CuCsS6 (P-1) by optB88-vdW => cell parameter a 7.134 Å, lattice parameter b 10.718 Å, unit-cell parameter c 11.236 Å, unit-cell parameter α 74.58 degrees, β 86.74 degrees, γ 78.43 degrees
rock salt NaBr by AM05 => cell parameter a 6.016 Å; vs expt.: a = 5.962 Å
HfGeO4 (I41/a) by optB88-vdW => cell parameter a 4.887 Å, unit-cell parameter c 10.576 Å; vs expt.: a = 4.849 Å (scheelite, X-ray diffraction)
L12 Pd3Y (Pm-3m) by r²SCAN+D4 => cell parameter a 4.083 Å; vs expt.: a = 4.076 Å (ordered Cu3Au type)
In3Gd (Pm-3m) by rVV10 => cell parameter a 4.698 Å; vs expt.: a = 4.607 Å (single crystal, 295 K, X-ray diffraction)
orthorhombic CaBr2 by r²SCAN0 => cell parameter a 6.587 Å, lattice parameter b 6.931 Å, unit-cell parameter c 4.338 Å; vs expt.: a = 6.584, b = 6.871, c = 4.342 Å (diffraction, on the paper's own axes)
bixbyite La2O3 by optB88-vdW => cell parameter a 11.381 Å; vs expt.: a = 11.38 Å (bixbyite type)
Ag3Ba4Ge20 (Pm-3n) by DFT-PBE => cell parameter a 11.000 Å; vs expt.: a = 10.84 Å (diffraction)
Ba2GdInTe5 (Cmc21) by BEEF-vdW => cell parameter a 4.634 Å, lattice parameter b 20.729 Å, unit-cell parameter c 14.448 Å; vs expt.: a = 4.501, b = 20.064, c = 14.078 Å (153 K, diffraction, on the paper's own axes)
C15 V2Ta by rVV10 => cell parameter a 7.162 Å; vs expt.: a = 7.16 Å (MgCu2 type, neutron diffraction)
AlSc2 (P6_3/mmc) by DFT-PBE => cell parameter a 4.898 Å, unit-cell parameter c 6.160 Å; vs expt.: a = 4.888, c = 6.166 Å (Ni2In type, powder, X-ray diffraction)
LiGaSe2 (Pna21) by hybrid DFT (HSE06) => cell parameter a 6.898 Å, lattice parameter b 8.269 Å, unit-cell parameter c 6.597 Å; vs expt.: a = 6.832, b = 8.237, c = 6.535 Å (diffraction, on the paper's own axes)
AlInP2 (I-42d) by revPBE+D3 => cell parameter a 5.644 Å, unit-cell parameter c 11.231 Å
hexagonal TaSi2 by vdW-DF2 => cell parameter a 4.921 Å, unit-cell parameter c 6.672 Å; vs expt.: a = 4.77, c = 6.55 Å (C40)
rock salt AgBr (Fm-3m) by vdW-DF3-opt2 => cell parameter a 5.743 Å; vs expt.: a = 5.78 Å (cubic)
filled skutterudite Ru4PrP12 by vdW-DF3-opt2 => cell parameter a 8.081 Å; vs expt.: a = 8.042 Å (filled skutterudite, 300 K, synchrotron diffraction)